Simulation summary

PBE predicts that K2MoO4 in C2/m has a density ρ of 2.95 g cm⁻³ and an E$_{coh}$ of 5.08 eV atom⁻¹. As measured, it has a density of 3.105 g/cm³ (monoclinic, X-ray powder diffraction).

r2SCAN+D4 gives monoclinic (C$_{4}$N$_{2}$Cl$_{4}$)(Cl$_{2}$) in C2/m a magnetic moment of 0.00 μ_B/atom.

r2SCAN gives monoclinic Li$_{3}$Ge$_{2}$Si$_{4}$N$_{9}$ in Cm a bulk modulus K of 156 GPa.

r2SCAN+U predicts that monoclinic Mg$_{2}$Ni$_{3}$CoO$_{6}$ in C2/m has a magnetic moment of 0.25 μ_B/atom.

r2SCAN gives WZn3 in Pm-3m a mean atomic volume of 13.9 Å³/atom.

r2SCAN gives hexagonal Tc$_{2}$N in P6$_{3}$/mmc a magnetic moment of 0.00 μ_B/atom.

r2SCAN gives trigonal Ni$_{4}$O$_{5}$ in P$\bar{3}$m1 a formation energy of -0.99 eV atom⁻¹.

r2SCAN predicts that tetragonal Ba$_{2}$CuReO$_{6}$ in I4mm has a calculated E$_{gap}$ of 0.50 eV.

HSE06 gives rhombohedral TlSmTe$_{2}$ in R$\bar{3}$m (remark: 4f levels left out) a calculated smallest valence-to-conduction band separation at the same k-point of 1.82 eV.

PBE gives orthorhombic NaCaBi in Pnma a mean atomic volume of 31.2 Å³/atom.

r2SCAN predicts that FeCoRhZn in F-43m has a bulk modulus K of 194 GPa.

HSE06 predicts that tetragonal PtI$_{3}$Cl in I$\bar{4}$ has a calculated smallest valence-to-conduction band separation at the same k-point of 0.85 eV.

r2SCAN predicts that tetragonal RbNa$_{2}$PtAu in I4mm has a formation energy of -0.17 eV atom⁻¹.

r2SCAN gives orthorhombic TlV$_{2}$O$_{5}$ in Pmmn a magnetic moment of 0.00 μ_B/atom.

r2SCAN predicts that cubic SiO$_{2}$ in I$\bar{4}$3m has a formation energy of -3.01 eV atom⁻¹. When SiO2 (phase not stated) is measured, the formation enthalpy is -217.7 kcal/mol, or -3.147 eV/atom (298 K, crystalline).

r2SCAN predicts that tetragonal KMgBi in P4/nmm has a formation energy of -0.63 eV atom⁻¹.

r2SCAN predicts that MnFe2CoB4 in Imm2 has a maximum magnetic moment on an individual atom of 2.41 μB, a saturation magnetization of 0.00 T, an abs((N_↑ − N_↓)/(N_↑ + N_↓)) at E$_{F}$ of 0.0 % and an E(lowest non-FM order) − E(FM) of -6.5 meV per magnetic atom.

HSE06 predicts that orthorhombic NbO$_{2}$I in Pnma has a calculated smallest valence-to-conduction band separation at the same k-point of 2.16 eV.

r2SCAN gives tetragonal Ti$_{2}$FeCu$_{2}$ in I4/mmm (element: H) an average binding energy E$_{b}$ of H in the voids of the host lattice of 0.19 eV atom⁻¹, a volumetric strain ΔV/V$_{0}$ due to filling with H of 8.4 %, a number of H atoms inserted per formula unit of 2, an energy above the convex hull of competing phases when fully loaded with hydrogen of 136 meV per atom and a volume increment on hydrogen uptake, ΔV/N_H of 2.8 Å3.

r2SCAN gives orthorhombic Ni$_{2}$Si a current spin polarization (I$_{maj}$ − I$_{min}$)/(I$_{maj}$ + I$_{min}$) of 0.0 %.

r2SCAN+U gives rhombohedral BaNiRh$_{3}$O$_{8}$ in R$\bar{3}$m a density ρ of 5.31 g cm⁻³, an E$_{hull}$ (compound itself excluded from the hull) of 70 meV per atom and a DOS at E$_{F}$ of 0.29 per eV per atom.

r2SCAN gives monoclinic Ti$_{2}$CO in C2/m an elastic shear modulus of 160.9 GPa and a Young's modulus E of 394 GPa.

PBE gives tetragonal RbIO$_{4}$ in I4$_{1}$/a a mean atomic volume of 20.7 Å³/atom. As measured, RbIO4 (I41/a) has a volume of 19.04 Å³/atom (diffraction).

r2SCAN+U gives KV2O4 in Pmmn a mean atomic volume of 13.6 Å³/atom.